DFT results

We ran PBEsol on a freestanding sheet of SnSb$_2$Te$_4$ (under an in-plane biaxial strain of +2%) and found that its ionization energy is 5.01 eV.

When HfO2 (P21/c) is measured, the volume is 11.53 Å³/atom (diffraction). We ran PBE+D3(BJ) on HfO$_2$ (hafnium oxide) in P$\bar{3}$m1, #164 and found that its volume is 13.9 Å³/atom.

We ran r2SCAN on KLaSiS4 in P21/m (-1.2% biaxial strain in the (001) plane) (remark: doubtful) and found that its hole mass (harmonic mean over directions) is 0.671 m_e.

When Cu$_3$Co in Pmmm, #47 is calculated with PBE, the net magnetic moment is 0.37 μB/atom.

We ran SevenNet-0 (machine-learned potential) on ZrGe$_2$SiTe$_8$ in C2/m, #12 (remark: doubtful: it relaxed to a cell whose proportions differ from the given one's by over 8%; without LO-TO splitting) and found that its highest zone-center phonon frequency is 174 cm-1.

When VNbN$_2$ in Pmm2, #25 (-1.5% strain applied along the [100] axis) is calculated with PBE, the density of states within about 0.4 eV of the Fermi level is 0.181 states/eV per atom.

We ran GW (G₀W₀@PBE) on ordered Sn$_{0.5}$Ge$_{0.5}$O$_2$ in Cmmm, #65 (-1.2% strain applied along the [010] axis) and found that its theoretical band gap is 2.78 eV.

When ThCr2Si2-type Pd$_2$LaAs$_2$ ((001) in-plane biaxial strain of +1%) is calculated with PET-OMAD-S (machine-learned potential), the volume is 19.3 Å³/atom.

We ran r2SCAN on GeSi5N8 in Pm (+2% uniaxial strain along [010]) (remark: doubtful: two programs disagree under PBEsol) and found that its energy relative to the unstrained cell is 6.803 meV/atom.

When ordered MoS$_{0.5}$SeTe$_{0.5}$ in Cm, #8 (under an applied pressure of 4 GPa) is calculated with PBE+D3(BJ), the volume is 18.9 Å³/atom.

We ran MACE-MPA-0 (machine-learned potential) on Ru2CoNi in R-3m and found that its shear modulus (Hill average) is 128.3 GPa, its Young's modulus (Hill average) is 327.5 GPa, its elastic constant C11 is 454.8 GPa, its elastic constant C12 is 185.5 GPa, its elastic constant C13 is 128.3 GPa and its elastic constant C33 is 408.5 GPa.

When MnCd$_3$S$_4$ in Amm2, #38 is calculated with PET-OMat-S (machine-learned potential), the volume is 25.0 Å³/atom.

We ran PET-OMAD-S (machine-learned potential) on SnHfS$_4$ in Imma, #74 (remark: without LO-TO splitting) and found that its highest zone-center phonon frequency is 328 cm-1.

We ran r2SCAN on Ba$_4$KSb$_3$O in I4/mcm, #140 ((010) in-plane biaxial strain of -1.5%) and found that its strain normal to the (010) plane is 1.084 %.

Experiment gives unstrained SiO2 (P3221) a volume of 13.03 Å³/atom (diffraction). We ran non-SCC DFTB (tight binding) on alpha-quartz silica ((0001) in-plane biaxial strain of +1%) and found that its volume is 12.5 Å³/atom.

When Ge3Si2 in R3m (-2.4% biaxial strain in the (0001) plane, other dimensions held) is calculated with PBE, the energy relative to the unstrained cell is 16.41 meV/atom and the mean in-plane stress, positive in tension is -5.052 GPa.

Experiment gives unstrained KNbO3 (P4mm) a volume of 12.98 Å³/atom (diffraction). When tetragonal perovskite potassium niobate (+2.4% strain applied along the [100] axis) is calculated with PBEsol+D3(BJ), the volume is 12.7 Å³/atom.

We ran PBE+D3(BJ) on Sn5S3Se7 in Cm (remark: doubtful) and found that its hole mass (harmonic mean over directions) is 0.790 m_e.

We ran PBEsol on Rb$_2$PNO$_6$ in Pm, #6 and found that its volume is 19.3 Å³/atom.

We ran BLYP on ZrTaSi2 in P21/m and found that its density of states within about 0.2 eV of the Fermi level is 0.452 states/eV per atom.

When Na3BaLuSe4 in P-43m (+1.5% uniaxial strain along [001]) is calculated with PET-MAD-S 1.6 (machine-learned potential), the energy relative to the unstrained cell is 0.546 meV/atom and the uniaxial stress, positive in tension is 0.344 GPa.

When GaAl2N3 in Cm (Cm order with 50% unlike pairs) is calculated with r2SCAN, the volume is 10.7 Å³/atom.

We ran PBE on ordered PbS$_{0.8}$Se$_{0.2}$ in I4/mmm, #139 (under an applied pressure of 3 GPa) and found that its volume is 26.3 Å³/atom.

We ran LDA on Zn2STe in P3m1 (-2.25% biaxial strain in the (11-20) plane) and found that its volume is 22.3 Å³/atom.